DFT results

## cubic In2Si2O7 (space group #227), +1% biaxial strain in the (001) plane
r2SCAN results
E_strain: 2.756 meV per atom
average of the two in-plane principal stresses (tension taken as positive): 4.996 GPa

## PtCuSn6 (space group R-3), on the lattice of PtAgSn6
r2SCAN results
DOS within ~0.2 eV of EF: 0.442 states/eV per atom

## trigonal RbKNaSb (space group #164)
r2SCAN results
bulk modulus B0: 15 GPa

## tetragonal La2FeIn (space group #123)
PBEsol results
reflectance R at λ = 589 nm: 60.50 %
RI at 589 nm: 2.961
extinction coefficient k at 589 nm: 3.781
RI at 193 nm: 0.774
extinction coefficient k at 193 nm: 2.244

## IrNi12Ga3 (space group P4/mmm)
MACE-MPA-0 (machine-learned potential) results
volume: 12 Å3/atom

## Xe (space group Im-3m)
HSEsol results
calculated band gap: 7.3 eV
observed: Xe (solid): band gap = 9.28 eV (Wannier exciton series limit, exciton absorption spectra)

## trigonal CaBePH (space group #156)
r2SCAN results
reciprocal of the direction-averaged inverse hole effective mass: 0.448 mₑ
Voigt–Reuss–Hill shear modulus: 61.57 GPa
Young's modulus (Voigt–Reuss–Hill average): 144.8 GPa
elastic stiffness c11: 187.2 GPa
elastic stiffness c12: 43.59 GPa

## Pd2BiTe (space group P-6m2)
BLYP results
DOS within ~0.2 eV of EF: 0.564 states/eV per atom
⟨vF⟩: 5.341 10⁵ m/s

## CdSe (space group Fm-3m), -0.75% uniaxial strain along [001]
MS2 results
volume: 23 Å3/atom
observed: unstrained CdSe (P63mc): volume = 28.05 Å³/atom (diffraction)

## rhombohedral Ta2Cr3Ni (space group #166)
PET-OMat-S (machine-learned potential) results
lowest optical phonon frequency at Γ (imaginary shown as negative): 136.9 cm^-1

## tetragonal Be2SnPbAs4 (space group #82)
PET-OMAD-S (machine-learned potential) results
bulk modulus B0: 61 GPa

## tetragonal Ni5GaSi (space group #123)
SevenNet-l3i5 (machine-learned potential) results
volume: 12 Å3/atom

## CaNbVO6 (space group Cm), +3% shear strain between [010] and [100]
r2SCAN results
calculated band gap: 2.8 eV

## hexagonal Kr (space group #194)
r²SCAN+D3(BJ) results
strong optical absorption onset E_onset at 10 μm⁻¹: 8.731 eV
reflectance R at λ = 589 nm: 3.398 %
RI at 589 nm: 1.452
extinction coefficient k at 589 nm: 0.000
RI at 193 nm: 1.564
extinction coefficient k at 193 nm: 0.000
observed: Kr (solid, Fm-3m): refractive index = 1.367 (at 589 nm, 67 K)

## HgTa2O6 (space group P42/mnm), -1.5% biaxial strain in the (001) plane
HSE06 results
volume: 13 Å3/atom

## trigonal MoPt3Si5 (space group #156)
OFR2 results
DOS within ~0.2 eV of EF: 0.477 states/eV per atom

## tetragonal AuInS2 (space group #84), +1% biaxial strain in the (001) plane, other dimensions held
r²SCANh results
calculated band gap: 3.7 eV

## Ag3Pd3InSb (space group Imm2), +2.4% biaxial strain in the (010) plane
LDA results
DOS within ~0.2 eV of EF: 0.392 states/eV per atom

## cubic K2ReCl6
HSE06 results
remark: not the ground state
net magnetization: 0.3 μB per atom

## tetragonal FePd5Sb (space group #123), -2.25% uniaxial strain along [110]
PBEsol results
DOS within ~0.4 eV of EF: 0.542 states/eV per atom
largest single-site spin moment (m_max): 3.399 μ_B
E_strain: 4.689 meV per atom
uniaxial stress σ (positive in tension): -4.296 GPa

## cubic Cr7Ni (space group #229)
RPA@PBEsol results
remark: doubtful: it includes the strain energy of another functional's geometry
ΔEf: 0.1 eV per atom

## monoclinic Cs2CoSeSF (space group #8)
PBEsol results
remark: doubtful: it relaxed to a cell whose proportions differ from the given one's by over 8%; without LO-TO splitting
highest-frequency Γ mode without LO–TO splitting: 316 cm^-1

## CrPt6Mn (space group P4/mmm)
rSCAN results
DOS within ~0.2 eV of EF: 0.994 states/eV per atom
spin polarisation near the Fermi level: 41.08 %
largest single-site spin moment (m_max): 3.919 μ_B

## Ce2Ru2Al2C (space group C2/m)
PBEsol results
cell length a: 10.77 angstrom
lattice parameter b: 4.240 angstrom
lattice parameter c: 7.089 angstrom
mass density: 7.137 g cm⁻³
average nearest-neighbor distance ⟨dNN⟩: 2.274 angstrom
∠(a, c) of the conventional cell: 128.0 deg